Computed values

GGA-PBE run on HfTi3N4 (P4/mmm), +1.5% biaxial strain in the (100) plane finished: mean density of states in a window of roughly ±0.2 eV centred on E_F = 0.435 states/eV per atom, energy difference ΔE with respect to the unstrained lattice = 7.248 meV per atom, mean in-plane stress σ_∥ (positive = tensile) = 7.546 GPa
GGA-PBEsol run on Al₆Rh₃Ti (#38), at 5 GPa finished: mean density of states in a window of roughly ±0.2 eV centred on E_F = 0.566 states/eV per atom
GGA-PBE run on GaSb3STe2Se3 (Cm) (remark: doubtful: it includes the strain energy of another functional's geometry) finished: formation energy per atom = -0.18 eV atom⁻¹
GGA-PBEsol run on AlY₂ScN₄ (#111) finished: formation energy per atom = -1.46 eV atom⁻¹
GGA-PBEsol run on Sn (#191) finished: mean density of states in a window of roughly ±0.2 eV centred on E_F = 0.490 states/eV per atom, mean magnitude of the group velocity on the Fermi surface = 14.21 10⁵ m/s, G_VRH = 23.32 GPa, Young's modulus (Voigt–Reuss–Hill average) = 61.45 GPa, C11 = 91.51 GPa, C12 = 63.85 GPa [observed: Sn (I41/amd): shear modulus = 17.2 GPa; Sn (tetragonal (white tin), I41/amd): Young's modulus = 53 GPa]
HSE06@PBE run on Ga2AlP3 (I-4m2), -0.5% uniaxial strain along [100] finished: theoretical min. direct gap = 2.510 eV
GGA-PBE run on Ge₃Hf₃N₈ (#146) finished: harmonic average of the effective mass of holes over crystal directions = 1.700 m0
r²SCAN run on Ti₂Hf₂CN₃ (#8), +0.8% biaxial strain in the (001) plane finished: d_max from N to its first coordination shell = 2.259 angstrom, strain component in the direction normal to (001) = -0.449 %
GGA-PBEsol run on CuRb₂Cl₄ (#64), -1% biaxial strain in the (001) plane finished: mean atomic volume = 26.9 Å3/atom [observed: unstrained CuRb2Cl4 (Cmce): volume = 28.70 Å³/atom (diffraction)]
MACE-MPA-0 (machine-learned potential) run on SnMnLi₂S₄ (#121) finished: G_VRH = 17.24 GPa, Young's modulus (Voigt–Reuss–Hill average) = 45.33 GPa, C11 = 57.87 GPa, C12 = 39.76 GPa, C13 = 30.92 GPa, C33 = 51.04 GPa
SevenNet-0 (machine-learned potential) run on LiCs₂AsBr₆ (#123) finished: frequency of the lowest Γ-point optical mode (negative values denote imaginary frequencies) = -136.9 1/cm
MACE-MPA-0+D3(BJ) (machine-learned potential) run on Ga₂ZnS₄ (#166) finished: formation energy per atom = -0.76 eV atom⁻¹
HSE06@PBE run on Ruddlesden-Popper HfSr₂O₄ finished: theoretical min. direct gap = 5.667 eV
GGA-PBE run on AgBSi (#194), at 2.5 GPa finished: mean density of states in a window of roughly ±0.2 eV centred on E_F = 0.155 states/eV per atom
PBE+D3(BJ) run on BiSbSeTe₂ (#160), -0.75% biaxial strain in the (0001) plane finished: a-axis lattice constant = 4.210 angstrom, lattice parameter c = 29.77 angstrom, density = 7.249 g/cc, mean nearest-neighbour (NN) spacing = 3.010 angstrom, min. Bi–1NN distance = 3.038 angstrom, d_max from Bi to its first coordination shell = 3.065 angstrom
GGA-PBEsol run on VTaP₂ (#5), +1% biaxial strain in the (001) plane, other dimensions held finished: energy difference ΔE with respect to the unstrained lattice = 4.240 meV per atom, mean in-plane stress σ_∥ (positive = tensile) = 4.751 GPa
DFT-LDA run on BiSbSe₂Te, nanosheet finished: a-axis lattice constant = 4.107 angstrom, b-axis length = 7.129 angstrom, mean nearest-neighbour (NN) spacing = 2.851 angstrom, out-of-plane distance between the outermost atoms = 7.190 angstrom
PET-MAD-S 1.6 (machine-learned potential) run on GaIn₃AsSb₃ (#25), +1.8% shear strain between [100] and [010] finished: energy difference ΔE with respect to the unstrained lattice = 0.488 meV per atom, τ = 0.279 GPa
r2SCAN+D3(BJ)-ATM+SOC run on MoTaN₂ (#164) (remark: doubtful: it includes the strain energy of another functional's geometry) finished: formation energy per atom = -0.84 eV atom⁻¹
PET-OMat-S+D3(BJ) (machine-learned potential) run on LaKO₂ (#166), +1.2% biaxial strain in the (10-10) plane finished: energy difference ΔE with respect to the unstrained lattice = 2.124 meV per atom, mean in-plane stress σ_∥ (positive = tensile) = 1.525 GPa
CHGNet 0.3.0 (machine-learned potential) run on T-phase FeBiO₃ (remark: not the ground state) finished: mean atomic volume = 13.9 Å3/atom [observed: FeBiO3 (R3c): volume = 12.40 Å³/atom (10 K, diffraction)]
HSE run on ScN (#186), on the lattice of GaN finished: theoretical min. direct gap = 4.376 eV [observed: unstrained ScN (rock-salt, Fm-3m): smallest direct gap = 2.1 eV]
MACE-MPA-0 (machine-learned potential) run on ZrTi3O8 (P2), +0.8% uniaxial strain along [001] finished: mean atomic volume = 11.2 Å3/atom
GGA-PBE run on SnMoS₂Te₂, nanosheet (remark: doubtful) finished: electron work function = 4.78 eV